Simulation summary

We ran DFT (r2SCAN) on CoIrSc6 in I4/mmm, No. 139 and found that its calculated band gap is 0.00 eV. We ran DFT-PBEsol on Co6NiTi5 in Immm, No. 71 (sheared by +0.75% between the [010] and [100] axes) and found that its calculated band gap is 0.00 eV. When Ga3BP4 in I-42m is calculated with M06-SX, the calculated smallest direct gap is 1.925 eV. We ran SevenNet-0 (machine-learned potential) on FeMn2Si2 in Immm, No. 71 (in the FeTi2Si2 lattice) and found that its bulk modulus is 72 GPa. When Ca4P2ClI in R-3m is calculated with DFT (r2SCAN), the calculated smallest direct gap is 2.194 eV. We ran hybrid DFT (HSE06) on MgO6Ta2 in C2/m, No. 12 (in the MgV2O6 lattice) and found that its onset of strong absorption (10 per μm) is 6.424 eV, its reflectance at 589 nm is 9.966 %, its refractive index at 589 nm is 1.923, its extinction coefficient at 589 nm is 0.000, its refractive index at 193 nm is 2.588 and its extinction coefficient at 193 nm is 0.147. Experiment gives unstrained MgO6Ta2 (P42/mnm) a refractive index of 2.07 (in the basal plane, direct focusing in a polarizing microscope). We ran WC on Lu2Pd3Pt3 in Pmmm, No. 47 and found that its density of states within about 0.2 eV of the Fermi level is 0.778 states/eV per atom. When AuBr4Cl2Cs2Cu in I4/mmm, No. 139 (ε_[100] = -3%, uniaxial) is calculated with DFT-PBEsol, the electron effective mass is 0.22 m_e.